Simulation summary

ScYO3 (R-3c) / DFT (PBE) / computed band gap: 3.39 eV [experiment: ScYO3 (phase not stated): band gap 5.8 eV (film, co-sputtered on Ge)]
PdFe7 (Im-3m, No. 229) / DFT-LDA / largest spin moment on one atom: 2.305 μB
CaReH9 (P63/mmc) / DFT (PBE) / energy of formation: -0.21 eV per atom
InGaN2 (Cm) / SevenNet-l3i5 (machine-learned potential) / volume: 13.8 Å³ per atom
HfTeO4 (Cmmm, No. 65) / MACE-MPA-0+D3(BJ) (machine-learned potential) / energy of formation: -2.39 eV per atom
Sn3TiS4Te4 (C2/m, No. 12) / DFT (PBEsol) / energy of formation: -0.44 eV per atom
α-MnNaO2 / DFT (PBE) (remark: not the ground state; without LO-TO splitting) / top optical phonon: 588 cm⁻¹
SiGe (I-4m2) / DFT (PBE) / elastic constant C33: 129.1 GPa / elastic constant C44: 65.32 GPa
Cd2HgS2Se (P3m1), at 0.5 GPa / Stillinger-Weber (force field) / volume: 25.6 Å³ per atom
CuSbS2O8 (Pm, No. 6) / DFT (PBEsol) / volume: 12.9 Å³ per atom
BN (P-6m2) / DFT (r2SCAN) / computed smallest direct gap: 5.085 eV [experiment: BN (hexagonal (h-BN), P63/mmc): smallest direct gap 6.45 eV (film, doped, 300 K, photocurrent excitation spectroscopy)]
NiAl (R-3m), started as C2/m / MEAM (force field) / shear modulus (Hill average): 62.21 GPa / Young's modulus (Hill average): 162.1 GPa / elastic constant C11: 190.5 GPa / elastic constant C12: 75.17 GPa / elastic constant C13: 130.1 GPa / elastic constant C33: 217.8 GPa [experiment: NiAl (Pm-3m): shear modulus 71.5 GPa (polycrystal, 295 K), Young's modulus 193 GPa (polycrystal, 295 K)]
GaInMn6C2 (P4/mmm, No. 123), under biaxial strain of +3% in the (001) plane, other dimensions fixed / DFT (PBE) / mean distance to the nearest neighbour: 2.130 Å / shortest distance from Mn to its first shell of neighbours: 1.953 Å / longest distance from Mn to its first shell of neighbours: 1.996 Å
Mo3WSe8 (P-6m2, No. 187) / DFT (PBE) / mean electron mass: 0.58 electron masses
MoTiN2 (P3m1, No. 156) / DFT (PBEsol) / volume: 11.7 Å³ per atom
LuInN2 (P3m1) / PET-OMAD-S (machine-learned potential) / elastic constant C44: 40.71 GPa / Poisson's ratio (Hill average): 0.338 / longitudinal speed of sound in a polycrystal: 4.494 km/s / transverse speed of sound in a polycrystal: 2.222 km/s / elastic Debye temperature: 296.1 K
InSb (P4/mmm) / DFT (PBEsol) / density of states within about 0.2 eV of the Fermi level: 0.527 states/eV per atom / mean Fermi velocity: 10.98 10⁵ m/s
Ga2InAs2Sb (P3m1, No. 156), uniaxially strained by -2.4% along [1-100] / DFT (PBEsol) / energy relative to the unstrained cell: 3.697 meV/atom / uniaxial stress, positive in tension: -1.469 GPa
Ga6W2Nb (C222, No. 21) / DFT (PBEsol) / volume: 15.4 Å³ per atom
TiSiC2 (P6_3mc, No. 186), uniaxially strained by +1.5% along [0001] / DFT (PBE) / lowest optical phonon at the zone centre (negative if imaginary): 77.20 cm⁻¹
Ti3ZrSe8 (P-4m2, No. 115), (100) in-plane biaxial strain of +2% / MS2 / density of states within about 0.4 eV of the Fermi level: 0.298 states/eV per atom
Li3Cd (Fm-3m) / DFT (r2SCAN) / elastic constant C44: 19.37 GPa / Poisson's ratio (Hill average): 0.338
Ni2CoFe (Pmma, No. 51), (001) in-plane biaxial strain of +0.8% / EAM (force field) / energy relative to the unstrained cell: 1.340 meV/atom / mean in-plane stress, positive in tension: 2.389 GPa
Sn3SiGe4 (R3, No. 146), (0001) in-plane biaxial strain of +2% / DFT (PBE) / computed band gap: 0.00 eV